First-principles data

C9H4Cl3IO [P-1], at 6 GPa by r²SCAN+D3(BJ) => average volume per atom 11.8 Å³/atom; vs experiment: C9H4Cl3IO (P-1) at ambient pressure: volume = 15.76 Å³/atom (296 K, diffraction)
Bi8SeS5 [C2/m] by r²SCAN+D3(BJ) => average volume per atom 28.8 Å³/atom
BiO2 [C2/c], -1.5% biaxial strain in the (100) plane by GGA-PBEsol => average volume per atom 13.9 Å³/atom; vs experiment: unstrained BiO2 (C2/c): volume = 13.98 Å³/atom (diffraction)
LuCuO2 [R-3m], -2.4% uniaxial deformation along [1-100] by r²SCAN => average volume per atom 14.4 Å³/atom
TiO2 (titanium dioxide) [R3m] by vdW-DF-cx => average volume per atom 11.2 Å³/atom; vs experiment: TiO2 (P42/mnm): volume = 10.39 Å³/atom (diffraction)
TiNbPt3Al3 [Pmm2] by vdW-DF3-opt2 => average volume per atom 15.4 Å³/atom
Zn2Ge2As3P [C2] by MACE-MPA-0 (machine-learned potential) => average volume per atom 22.6 Å³/atom
MnCoZn4 [Immm] by MACE-MPA-0 (machine-learned potential) => average volume per atom 13.5 Å³/atom
HfV3Mg2C2 [P3m1] by PET-OMat-S (machine-learned potential) => average volume per atom 14.7 Å³/atom
ZnGaF5 [Immm] by MACE-MPA-0 (machine-learned potential) => average volume per atom 13.1 Å³/atom
Zn2CuGaSe4 [Fmm2] by MACE-MPA-0 (machine-learned potential) => average volume per atom 23.2 Å³/atom
ZrPtS3Se [Pm] by r²SCAN+rVV10 => average volume per atom 21.5 Å³/atom